Simulation summary

Crystal  Symmetry  Functional  Atomic volume [A^3/atom]  expt.
BaFeO$_{3}$  #194  SevenNet-0 (machine-learned potential)  14.4  BaFeO3 (R3m): volume = 13.08 Å³/atom (293 K, diffraction)